DFT results

## tetragonal NiMnCoFe3 (P4mm), applied [001]–[110] shear of +1.2%
MEAM (force field) results
strain energy: 0.393 meV atom⁻¹
tangential stress: 0.904 GPa

## rhombohedral ordered Ge0.625Si0.375 (R3m), +2.25% strain applied along the [0001] axis
LAK results
hole effective mass m_h* harmonically averaged over directions: 0.134 m_e

## beta-Ge3N4 (P6_3/m), initial structure: P63/m
PET-OMAD-S (machine-learned potential) results
cell volume per atom: 12.4 Å3/atom

## MnFe3 (Pm-3m), +1.5% biaxial strain in the (001) plane
MEAM (force field) results
lowest Γ-point phonon frequency excluding acoustic modes (imaginary reported as negative): 126.9 cm-1

## ReMoS4, two-dimensional (2D) nanosheet
DFT-PBE results
workfunction: 4.47 eV

## trigonal ZnCdMgO3 (P3m1), (0001) in-plane biaxial strain of +1%
DFT (r2SCAN) results
lowest Γ-point phonon frequency excluding acoustic modes (imaginary reported as negative): 32.10 cm-1

## Fe (Fm-3m)
MEAM (force field) results
G_Hill: 42.90 GPa
polycrystalline Young's modulus (Hill): 118.8 GPa
c11: 193.4 GPa
c12: 162.0 GPa
c44: 81.80 GPa
Hill-averaged Poisson ratio: 0.385
experimental value: Fe (Im-3m): shear modulus = 78 GPa (polycrystal, 300 K), Young's modulus = 211.9 GPa (single crystal, resonant ultrasound at room temperature); Fe (α): Poisson's ratio = 0.29 (298 K, isotropic solid)

## monoclinic ordered Hf0.25Zr0.25Ti0.5O2 (Pm), +3% strain applied along the [010] axis
MACE-MPA-0 (machine-learned potential) results
cell volume per atom: 11.5 Å3/atom

## CaF2 (Pnnm)
r2SCAN+D4 results
static relative permittivity: 6.3
experimental value: CaF2 (Fm-3m): static permittivity = 6.76 (at 100 kHz)

## rhombohedral Zr5C3Si2 (R-3m)
PET-OMat-S (machine-learned potential) results
G_Hill: 94.51 GPa
polycrystalline Young's modulus (Hill): 235.3 GPa
c11: 266.9 GPa
c12: 89.94 GPa
c13: 100.3 GPa
c33: 270.8 GPa

## orthorhombic ordered GeS0.5Se0.5 (Pmn2_1), -1% strain applied along the [100] axis
DFT (r2SCAN) results
calculated min. direct gap: 1.274 eV
experimental value: unstrained GeS0.5Se0.5 (alloy, Pnma): smallest direct gap = 1.38 eV (polarised absorption and photoreflectance)

## tetragonal ordered Mg0.75Zn0.25O (P4/mmm), -1.2% strain applied along the [001] axis
PET-OMat-S (machine-learned potential) results
strain energy: 0.882 meV atom⁻¹
uniaxial stress (+ tensile, − compressive): -2.467 GPa